compound & symmetry & functional & cell volume per atom [Å³ per atom] & measured \\
\hline
In$_{3}$Au$_{2}$Sc$_{3}$ & P$\bar{6}$2m & r²SCAN & 21.1 & - \\
CaLaCu4Si2 & P-6m2 & r²SCAN & 18.2 & - \\
C$_{2}$H$_{6}$N$_{2}$O & P2$_{1}$2$_{1}$2$_{1}$ & r²SCAN+rVV10 & 8.4 & volume 8.86 Å³/atom (8 K, diffraction) \\
AgPt$_{5}$Pd$_{2}$ & Pbam & r²SCAN & 15.4 & - \\
Al$_{2}$Au$_{13}$ & P$\bar{1}$ & r²SCAN & 17.3 & - \\
C20H14CuN10O14S4 & P-1 & r²SCAN+rVV10 & 11.2 & - \\
Rb2PbSn2S4 & C2/m & r²SCAN+rVV10 & 29.3 & - \\
TlBiIn2I6 & R3 & r²SCAN+rVV10 & 45.2 & - \\